Simulation summary

According to r²SCAN, Y7As3Se6 (space group C2/m) has a volume of 26.1 Å³/atom.
As measured, Ag3Sn (Pmmn) has a volume of 18.49 Å³/atom (diffraction). At the r2SCAN+rVV10 level, ε-Ag3Sn (space group Pmmn) shows a volume of 18.4 Å³/atom.
At the r²SCAN level, Cs2Li2CuGaS4 (space group Ibam) shows a volume of 23.3 Å³/atom.
At the r2SCAN+rVV10 level, yttrium oxyselenide (space group I4/mmm, no. 139) shows a volume of 17.4 Å³/atom.
At the r²SCAN level, Sn₂Ta₅C₄ (space group P-3m1, no. 164) shows a volume of 14.8 Å³/atom.
According to r2SCAN+rVV10, KC4Bi2Se (space group P2/m) has a volume of 21.2 Å³/atom.
As measured, CuInS2 (I-42d) has a volume of 21.04 Å³/atom (diffraction). At the HSE06 level, chalcopyrite CuInS2 (space group I-42d) shows a volume of 21.5 Å³/atom.
According to r²SCAN, IrZrP (space group Pnma, no. 62) has a volume of 15.4 Å³/atom.
According to HSEsol, half-Heusler PtScSb has a volume of 20.7 Å³/atom.
According to r²SCAN, ScMgAu2 (space group Fm-3m) has a volume of 18.4 Å³/atom.
At the r²SCAN level, NiSbAs (space group P213) shows a volume of 18.1 Å³/atom.
According to r²SCAN, BaSiP₂ (space group I-42d, no. 122) has a volume of 24.7 Å³/atom.
According to r²SCAN, V₆Ca₂Ba₈O₂₅ (space group P3, no. 143) has a volume of 16.8 Å³/atom.
In the lab, In2Te5 (C2/c) shows a volume of 35.19 Å³/atom (diffraction). At the r2SCAN+rVV10 level, In2Te5 (space group I4/m) shows a volume of 34.6 Å³/atom.
At the r²SCAN level, Ca₂LiICl₄ (space group P-1, no. 2) shows a volume of 30.8 Å³/atom.
According to r²SCAN, Cd₂SbBr₂ (space group P2₁, no. 4) has a volume of 32.2 Å³/atom.
According to r²SCAN, Ta18W12TlIn5 (space group Pmmn) has a volume of 18.7 Å³/atom.
According to r²SCAN, In₂Si₅N₈ (space group Pmn2₁, no. 31) has a volume of 12.2 Å³/atom.
In experiments on MoZn3N4 (Pmn21), the volume is 12.33 Å³/atom (295 K, diffraction). According to r²SCAN, wurtzite-derived MoZn₃N₄ has a volume of 12.1 Å³/atom.
At the HSE06 level, LaSr₂H₅O (space group Imm2, no. 44) shows a volume of 16.2 Å³/atom.
According to r²SCAN, Ti₁₆Li₇N₂₄ (space group Pmmm, no. 47) has a volume of 9.5 Å³/atom.
According to r²SCAN, GaNbRh₂ (space group I4/mmm, no. 139) has a volume of 14.7 Å³/atom.
According to r2SCAN+rVV10, WMg₂Sr₄TeO₁₂ (space group P-1, no. 2) has a volume of 12.3 Å³/atom.
Experimentally, W2Bi2O9 (Pbcn) has a volume of 13.41 Å³/atom (298 K, diffraction). At the HSE06 level, W₂Bi₂O₉ (space group Pbcn, no. 60) shows a volume of 13.8 Å³/atom.